DFT results

Crystal	Symmetry	Case	Theory	Result
CsNiCl3-type cesium cadmium bromide	-	Se substituting for Br (Se(Br))	r2SCAN+rVV10, against HSE06's band edges	donor depth below Ec 2.81 eV; acceptor CTL w.r.t. VBM 1.71 eV; deepest defect level measured from the nearest band edge 1.71 eV
Ca2PCl	I41/amd	-	r2SCAN+rVV10	atomic volume 24.6 Å³/atom
CuAlO2, doped with 10^20.7 cm⁻³ Na, grown at 1100 °C with anion share 1 and copper share 0.5	-	-	VASP (PBEsol with hybrid band edges)	supersaturation Δμ 0.445 eV
PrRh2B2	Fddd, No. 70	-	r²SCAN	atomic volume 14.9 Å³/atom
L21 Co2HfSi	-	-	r²SCAN	ΔEf -0.57 eV atom⁻¹
Mg3Zn2F10	C2/m	-	r²SCAN	calculated density 3.83 g/cm3; energy relative to competing phases 20 meV atom⁻¹; atomisation energy per atom 4.44 eV atom⁻¹
GaAs incorporating 30% AlAs and 10^19.65 beryllium atoms per cm³, grown at 900 °C with anion share 0.6 under a hydrogen pressure of 10^−1 bar and subsequently heat-treated at 400 °C	-	-	VASP (PBEsol with hybrid band edges)	supersaturation Δμ -0.141 eV
LaRhP	I41md, No. 109	-	r²SCAN	calculated density 7.35 g/cm3; energy relative to competing phases -20 meV atom⁻¹; atomisation energy per atom 5.65 eV atom⁻¹; electronic density of states at the Fermi level N(EF) 0.49 per eV per atom
GaAs, doped with 10^20.7 cm⁻³ Cd, grown at 1000 °C with anion share 0.82	-	-	HSE (33% exact exchange) with charged-cell correction	acceptor energy level 0.0342 eV
HfSi2PoO8	I-4m2, No. 119	gap: HSE06, wavelength: 589, thickness: 500	r2SCAN with independent particles and HSE06's gap, at 589 nm	index of refraction at λ = 589 nm (if hν is below the direct bandgap) 2.04; birefringence Δn at 589 nm for a photon energy below the direct gap 0.052
Ca3Ni8Rh	R-3m, No. 166	-	r²SCAN	calculated density 6.59 g/cm3; energy relative to competing phases 2 meV atom⁻¹; atomisation energy per atom 4.24 eV atom⁻¹; electronic density of states at the Fermi level N(EF) 0.72 per eV per atom
Tb5Al4C6H2	R-3m	pH: 7	a Pourbaix diagram (r2SCAN, with tabulated energies of ions and oxides)	aqueous decomposition free energy ΔG_pbx at 1.23 V and pH 7 6.05 eV atom⁻¹; dissolved plus gaseous atom fraction on an O- and H-free basis (pH = 7, E = 1.23 V) 7 %; V(O-containing solid products)/V(parent) at pH 7, E = 1.23 V 2.3
ZnTe doped to 10^17.62 cm⁻³ with phosphorus and grown at 1000 °C with the anion chemical potential a fraction 0.31 of the way from the anion-poor to the anion-rich limit	-	-	HSE (33% exact exchange)	acceptor energy level 0.0447 eV
Th3N3Te2	I4/mmm, No. 139	(0 0 1) surface	r2SCAN+rVV10	work function Φ 6.43 eV
HoBiO3	R3c	-	r²SCAN	ΔEf -2.56 eV atom⁻¹
SrPd2As2	I4/mmm	-	r²SCAN	calculated density 7.53 g/cm3; energy relative to competing phases -1 meV atom⁻¹; atomisation energy per atom 3.98 eV atom⁻¹; electronic density of states at the Fermi level N(EF) 0.38 per eV per atom